Computed values

## MgLaNi (C2/m), at 2 GPa
DFT (r2SCAN) results
a-axis length: 11.94 angstrom
unit cell dimension b: 4.506 angstrom
cell length c: 5.083 angstrom
theoretical density: 5.500 g/cc
mean nearest-neighbour distance: 2.626 angstrom

## Cr₄W₄Ta (No. 139)
DFT (r2SCAN) results
a-axis length: 9.151 angstrom
cell length c: 3.054 angstrom
theoretical density: 14.60 g/cc
mean nearest-neighbour distance: 2.599 angstrom
shortest center-to-vertex distance in the Ta coordination polyhedron: 2.681 angstrom
longest Ta–neighbour distance in the first coordination sphere: 3.054 angstrom

## GeSi5 (C222), -1.5% biaxial strain in the (001) plane
hybrid DFT (HSE06) results
a-axis length: 5.386 angstrom
unit cell dimension b: 16.16 angstrom
cell length c: 5.529 angstrom
theoretical density: 2.940 g/cc
mean nearest-neighbour distance: 2.346 angstrom
shortest center-to-vertex distance in the Ge coordination polyhedron: 2.376 angstrom

## Ag₃I₂ClBr₆ (No. 12)
DFT (r2SCAN) results
a-axis length: 7.504 angstrom
unit cell dimension b: 12.47 angstrom
cell length c: 7.903 angstrom
theoretical density: 4.919 g/cc
mean nearest-neighbour distance: 2.692 angstrom
conventional unit cell angle β: 94.04 deg

## TeSe3O (P1), at 1 GPa
DFT (PBEsol) results
a-axis length: 4.020 angstrom
unit cell dimension b: 6.152 angstrom
cell length c: 9.551 angstrom
theoretical density: 5.540 g/cc
mean nearest-neighbour distance: 2.255 angstrom
shortest center-to-vertex distance in the O coordination polyhedron: 1.999 angstrom

## Ba4Nb2O9 (P63/m)
hybrid DFT (HSE06) results
a-axis length: 6.075 angstrom
cell length c: 16.50 angstrom
theoretical density: 5.534 g/cc
mean nearest-neighbour distance: 2.143 angstrom

## SiSn (F-43m)
DFT (r2SCAN) results
a-axis length: 6.015 angstrom
theoretical density: 4.481 g/cc
mean nearest-neighbour distance: 2.605 angstrom
shortest center-to-vertex distance in the Si coordination polyhedron: 2.605 angstrom
longest Si–neighbour distance in the first coordination sphere: 2.605 angstrom

## Al₂S₂Se (No. 109)
DFT (PBEsol) results
a-axis length: 6.807 angstrom
cell length c: 10.33 angstrom
theoretical density: 2.734 g/cc
mean nearest-neighbour distance: 2.288 angstrom

## silicon tetrahydride (No. 217)
HSE06+D3 results
remark: doubtful: two programs disagree under rVV10
a-axis length: 5.199 angstrom

## AuBa (No. 62), under uniaxial strain of -0.75% in the [010] direction
DFT (r2SCAN) results
a-axis length: 8.386 angstrom
unit cell dimension b: 4.957 angstrom
cell length c: 6.430 angstrom
theoretical density: 8.307 g/cc
mean nearest-neighbour distance: 3.253 angstrom
shortest center-to-vertex distance in the Ba coordination polyhedron: 3.394 angstrom
lab value: AuBa (Pnma): a = 8.331, b = 4.931, c = 6.393 Å (diffraction, on the paper's own axes)

## Ga₄In₃P₆As (No. 160), +1% (0001) biaxial strain
hybrid DFT (HSE06) results
a-axis length: 4.056 angstrom
cell length c: 68.79 angstrom
theoretical density: 4.494 g/cc
mean nearest-neighbour distance: 2.433 angstrom
shortest center-to-vertex distance in the Ga coordination polyhedron: 2.362 angstrom
longest Ga–neighbour distance in the first coordination sphere: 2.477 angstrom

## chalcopyrite silver thioaluminate (No. 122)
hybrid DFT (HSE06) results
a-axis length: 5.738 angstrom
cell length c: 10.38 angstrom
theoretical density: 3.867 g/cc
mean nearest-neighbour distance: 2.338 angstrom
shortest center-to-vertex distance in the S coordination polyhedron: 2.259 angstrom
longest S–neighbour distance in the first coordination sphere: 2.577 angstrom
lab value: a = 5.72, c = 10.13 Å (chalcopyrite), density = 3.94 g/cm³ (chalcopyrite)

## As₂S₂Se (No. 160), +1% (0001) biaxial strain
HSE06+D3 results
a-axis length: 3.672 angstrom
cell length c: 27.33 angstrom
theoretical density: 4.572 g/cc
mean nearest-neighbour distance: 2.561 angstrom
shortest center-to-vertex distance in the Se coordination polyhedron: 2.578 angstrom
longest Se–neighbour distance in the first coordination sphere: 2.578 angstrom

## delafossite copper aluminum dioxide (No. 166), under uniaxial strain of -1% in the [0001] direction
hybrid DFT (HSE06) results
a-axis length: 2.859 angstrom
cell length c: 16.79 angstrom
theoretical density: 5.138 g/cc
mean nearest-neighbour distance: 1.862 angstrom
shortest center-to-vertex distance in the Cu coordination polyhedron: 1.849 angstrom
longest Cu–neighbour distance in the first coordination sphere: 1.849 angstrom
lab value: unstrained CuAlO2 (R-3m): a = 2.863, c = 16.979 Å (diffraction); unstrained CuAlO2 (rhombohedral, R-3m): density = 5.104 g/cm³ (X-ray)

## InPd₇ (No. 139), at 5 gigapascals
DFT (r2SCAN) results
a-axis length: 3.917 angstrom
cell length c: 15.73 angstrom
theoretical density: 11.83 g/cc
mean nearest-neighbour distance: 2.758 angstrom
shortest center-to-vertex distance in the In coordination polyhedron: 2.769 angstrom
longest In–neighbour distance in the first coordination sphere: 2.791 angstrom

## CH₃N₃O₂Se (No. 2), at 8 gigapascals
r2SCAN+D3(BJ) results
a-axis length: 5.313 angstrom
unit cell dimension b: 5.601 angstrom
cell length c: 6.973 angstrom
theoretical density: 3.033 g/cc
mean nearest-neighbour distance: 1.261 angstrom
shortest center-to-vertex distance in the N coordination polyhedron: 1.125 angstrom

## molybdenum diphosphide (No. 36), under uniaxial strain of +1.5% in the [100] direction
DFT (r2SCAN) results
a-axis length: 3.210 angstrom
unit cell dimension b: 11.17 angstrom
cell length c: 4.981 angstrom
theoretical density: 5.873 g/cc
mean nearest-neighbour distance: 2.269 angstrom
shortest center-to-vertex distance in the P coordination polyhedron: 2.159 angstrom
lab value: MoP2 (Cmc21): a = 3.13, b = 11.12 Å (single crystal, single-crystal X-ray diffraction, on the paper's own axes)

## Ni₉TiZrY (No. 160)
DFT (r2SCAN) results
a-axis length: 4.800 angstrom
cell length c: 23.46 angstrom
theoretical density: 8.048 g/cc
mean nearest-neighbour distance: 2.465 angstrom
shortest center-to-vertex distance in the Ti coordination polyhedron: 2.694 angstrom
longest Ti–neighbour distance in the first coordination sphere: 3.212 angstrom

## Y2AgCd (P4/mmm), +2.4% biaxial strain in the (001) plane
DFT (r2SCAN) results
a-axis length: 3.750 angstrom
cell length c: 7.268 angstrom
theoretical density: 6.466 g/cc
mean nearest-neighbour distance: 3.196 angstrom
shortest center-to-vertex distance in the Cd coordination polyhedron: 3.253 angstrom
longest Cd–neighbour distance in the first coordination sphere: 3.750 angstrom

## PbCs₂O₂ (No. 2)
DFT (r2SCAN) results
a-axis length: 7.873 angstrom
unit cell dimension b: 8.144 angstrom
cell length c: 10.96 angstrom
theoretical density: 5.793 g/cc
mean nearest-neighbour distance: 2.477 angstrom
shortest center-to-vertex distance in the O coordination polyhedron: 2.124 angstrom

## Fe₂HfGe (No. 225)
DFT (r2SCAN) results
a-axis length: 5.926 angstrom
theoretical density: 11.58 g/cc
mean nearest-neighbour distance: 2.566 angstrom

## indium monoarsenide (No. 194)
DFT (r2SCAN) results
a-axis length: 3.991 angstrom
cell length c: 6.760 angstrom
theoretical density: 6.757 g/cc
mean nearest-neighbour distance: 2.858 angstrom
lab value: InAs (zincblende, F-43m): density = 5.69 g/cm³ (300 K)

## SnO (I4/m)
r2SCAN+rVV10 results
a-axis length: 10.21 angstrom
cell length c: 3.258 angstrom
theoretical density: 5.264 g/cc
mean nearest-neighbour distance: 2.104 angstrom
lab value: SnO (black tetragonal, P4/nmm): density = 6.32 g/cm³

## Na₂H₁₁PO₈ (No. 31), under uniaxial strain of +3% in the [100] direction
r2SCAN+D3(BJ) results
a-axis length: 7.274 angstrom
unit cell dimension b: 6.340 angstrom
cell length c: 8.927 angstrom
theoretical density: 1.743 g/cc
mean nearest-neighbour distance: 1.216 angstrom
shortest center-to-vertex distance in the H coordination polyhedron: 0.976 angstrom
lab value: Na2H11PO8 (Pmn21): a = 7.19, b = 6.447, c = 9.23 Å (diffraction, on the paper's own axes)